DFT results

r2SCAN+rVV10 predicts that tetragonal cesium tetrachloroplatinate(II) (Cs2PtCl4) in P4/mmm (remark: without LO-TO splitting) has a highest-frequency Γ mode without LO–TO splitting of 324 cm^-1.

DFT-r2SCAN predicts that shandite Co3In2S2 (remark: without LO-TO splitting) has a highest-frequency Γ mode without LO–TO splitting of 403 cm^-1.

DFT-r2SCAN gives cubic Ti3Cu3O in Fd-3m (remark: without LO-TO splitting) a highest-frequency Γ mode without LO–TO splitting of 509 cm^-1.

DFT-r2SCAN gives triclinic Gd5Y11O24 in P1 (remark: without LO-TO splitting) a highest-frequency Γ mode without LO–TO splitting of 585 cm^-1.

r2SCAN+U+rVV10 gives hexagonal Rb3V2Br9 in P6_3/mmc (remark: without LO-TO splitting) a highest-frequency Γ mode without LO–TO splitting of 288 cm^-1.

DFT-r2SCAN gives TiNiGe half-Heusler (remark: without LO-TO splitting) a highest-frequency Γ mode without LO–TO splitting of 286 cm^-1.

r2SCAN+rVV10 predicts that LaSbTe in P4/nmm (remark: has imaginary modes; without LO-TO splitting) has a highest-frequency Γ mode without LO–TO splitting of 140 cm^-1.

r2SCAN+U predicts that perovskite sodium trifluoromanganate (remark: without LO-TO splitting) has a highest-frequency Γ mode without LO–TO splitting of 468 cm^-1.

DFT-r2SCAN gives cubic La3In5O12 in Ia-3d (remark: without LO-TO splitting) a highest-frequency Γ mode without LO–TO splitting of 654 cm^-1.

r2SCAN+U predicts that tetragonal MnSn2O6 in P4_2/mnm (remark: without LO-TO splitting) has a highest-frequency Γ mode without LO–TO splitting of 769 cm^-1.

r2SCAN+rVV10 predicts that monoclinic TlIrBr6 in C2/m (remark: without LO-TO splitting) has a highest-frequency Γ mode without LO–TO splitting of 223 cm^-1.

r2SCAN+U predicts that ScHfWO6 in P42nm (remark: without LO-TO splitting) has a highest-frequency Γ mode without LO–TO splitting of 828 cm^-1.

DFT-r2SCAN predicts that iridarsenite (IrAs2) in P21/c (remark: without LO-TO splitting) has a highest-frequency Γ mode without LO–TO splitting of 318 cm^-1.

DFT-r2SCAN predicts that monoclinic Cr3Se4 in C2/m (remark: without LO-TO splitting) has a highest-frequency Γ mode without LO–TO splitting of 280 cm^-1.

DFT-r2SCAN gives orthorhombic RaAl4S7 in Pmn2_1 (remark: without LO-TO splitting) a highest-frequency Γ mode without LO–TO splitting of 555 cm^-1.

DFT-r2SCAN predicts that TaN in I41md (remark: without LO-TO splitting) has a highest-frequency Γ mode without LO–TO splitting of 602 cm^-1.

When CdO (rocksalt, Fm-3m) is measured, the highest zone-centre phonon is 262 cm⁻¹ (infrared measurements). DFT-r2SCAN predicts that wurtzite CdO in P63mc (remark: without LO-TO splitting) has a highest-frequency Γ mode without LO–TO splitting of 436 cm^-1.

r2SCAN+rVV10 predicts that Rb2PbTh2Te6 in C2/m (remark: without LO-TO splitting) has a highest-frequency Γ mode without LO–TO splitting of 145 cm^-1.

r2SCAN+U gives rhombohedral Sr4CoO6 in R-3c (remark: without LO-TO splitting) a highest-frequency Γ mode without LO–TO splitting of 520 cm^-1.

DFT-r2SCAN predicts that orthorhombic NiCrTiS4 in Imma (remark: without LO-TO splitting) has a highest-frequency Γ mode without LO–TO splitting of 397 cm^-1.

DFT-r2SCAN gives BiGa2OF7 in Imm2 (remark: without LO-TO splitting) a highest-frequency Γ mode without LO–TO splitting of 676 cm^-1.

r2SCAN+U gives triclinic Y2Co(SO4)2(TeO3)2 in P-1 (remark: without LO-TO splitting) a highest-frequency Γ mode without LO–TO splitting of 1162 cm^-1.

DFT-r2SCAN predicts that tetragonal Ag2ZnO4 in I4_1/a (remark: has imaginary modes; without LO-TO splitting) has a highest-frequency Γ mode without LO–TO splitting of 599 cm^-1.

r2SCAN+rVV10 predicts that orthorhombic RbLiLa2Se4 in Cmcm (remark: without LO-TO splitting) has a highest-frequency Γ mode without LO–TO splitting of 394 cm^-1.